Computed values

- FeSc2AlO6 [P-6m2]: r2SCAN+U magnetization M 0.00 Bohr magnetons per atom
- TeO2 [Pbcn]: diffusion Monte Carlo on cohesion (with LDA's fixed nodes, against r2SCAN) DMC correction to the cohesive energy -0.24 eV/atom
- Nb2SiO7 [P2_1]: r2SCAN+rVV10 D_calc 4.36 g cm⁻³, energy relative to the most stable decomposition products 72 meV/atom, cohesive energy (E_coh) 6.73 eV/atom
- InGa2AlO6 [P21/c]: DFT-r2SCAN magnetization M 0.00 Bohr magnetons per atom
- CrSBr [P-3m1]: DFT-HSE06 theoretical smallest direct gap 2.52 eV [expt.: CrSBr (Pmmn): optical gap 1.34 eV (295 K, exciton resonance from polarised reflectance)]
- Co3MnO4 [Pmn21]: r2SCAN+U magnetization M 0.50 Bohr magnetons per atom
- AlCr7O12 [R3]: r2SCAN+U K0 236 GPa
- Ba3Ni3As4 [Cmcm]: DFT-r2SCAN D_calc 5.98 g cm⁻³, energy relative to the most stable decomposition products 21 meV/atom, cohesive energy (E_coh) 4.04 eV/atom, electronic density of states at the Fermi level N(EF) 0.39 per eV per atom
- Li2Mn2GaTe5 [P1]: DFT-r2SCAN modulus of rigidity 7 GPa, Young modulus 19 GPa
- La3CuO4N [C2/m]: DFT-r2SCAN D_calc 6.90 g cm⁻³, cohesive energy (E_coh) 6.18 eV/atom
- GeSiS [Cmcm]: r2SCAN+rVV10 D_calc 3.36 g cm⁻³, energy relative to the most stable decomposition products 130 meV/atom, cohesive energy (E_coh) 4.23 eV/atom
- Sc2VN3 [Immm], double counting: fixed, bands: pbesol, kelvin: 600: PBEsol+DMFT at 600 K with a fixed double counting spectral weight on magnetic ions normalised to the total at the poorer edge of the DMFT energy gap, assigned 0 if there is no gap or a broad band sets it 0.00 %
- CoBi3 [P2/c], no spin: r2SCAN+rVV10 D_calc 10.31 g cm⁻³, cohesive energy (E_coh) 2.89 eV/atom, electronic density of states at the Fermi level N(EF) 0.839 per eV per atom
- Mg3BiAs2P [P6_3/mmc]: r2SCAN+rVV10 ΔHf -0.50 eV/atom
- Hf2GeN4 [Imma]: DFT-r2SCAN theoretical smallest direct gap 0.46 eV
- AlTa3N6 [P21/c]: DFT-r2SCAN average volume per atom 12.8 Å3/atom
- Cr2ZnN [P6_3/mmc]: DFT-PBEsol ΔHf -0.32 eV/atom
- PbMoO4 [P-1]: DFT-r2SCAN modulus of rigidity 17 GPa, Young modulus 47 GPa [expt.: PbMoO4 (I41/a): Young's modulus 66 GPa; PbMoO4 (wulfenite, I41/a): shear modulus 24.5 GPa (single crystal, 298 K, isotropic average)]
- Fe2Co4AlGe (01-15) [R-3m]: DFT-r2SCAN work function Φ 4.39 eV
- MgFe3Cu2Al4 [P4/mmm]: rev-vdW-DF2 (remark: the magnetic order is undecided) magnetization M 0.14 Bohr magnetons per atom
- Sr3NiO5 [C2/m]: r2SCAN+U (remark: the magnetic order is undecided) maximum local magnetic moment 0.34 μB, magnetisation μ0M 0.00 T, energy advantage of parallel spin alignment over the best alternative arrangement 0.0 meV per magnetic atom
- ErCrCoSi2 (311) [Cmme]: DFT-r2SCAN surface energy σ 1.63 J m⁻²
- NaScGeS4 [Pnma]: r2SCAN+rVV10 D_calc 2.79 g cm⁻³, energy relative to the most stable decomposition products 13 meV/atom, cohesive energy (E_coh) 4.41 eV/atom
- Cu2Mo2S5 [P-1]: r2SCAN+rVV10 ΔHf -0.71 eV/atom
- FrDy2AlO5 [P2_1/c]: DFT-r2SCAN (remark: 4f moments left out) magnetization M 0.00 Bohr magnetons per atom
- rock-salt LiCl [Fm-3m]: r2SCAN0 ΔHf -2.11 eV/atom [expt.: formation enthalpy -409 kJ/mol (298 K, thermochemical tables)]
- Mg2NbN3 (113) [Cmcm]: DFT-r2SCAN (remark: may be polar) surface energy σ 1.58 J m⁻²
- K3LiGe2Si2 [Pnma]: DFT-HSE06 theoretical smallest direct gap 1.79 eV, theoretical band gap including spin-orbit coupling 1.79 eV
- Ti7V17O56 [P-1]: r2SCAN+U modulus of rigidity 37 GPa, Young modulus 69 GPa
- Nb2FeCo [P2]: DFT-r2SCAN average volume per atom 14.8 Å3/atom
- AlPO4 [P2]: DFT-r2SCAN ΔHf -2.65 eV/atom [expt.: AlPO4 (phase not stated): formation enthalpy -2.994 eV/atom (298 K)]
- YIF8 [I-4m2]: r2SCAN+rVV10 average volume per atom 13.0 Å3/atom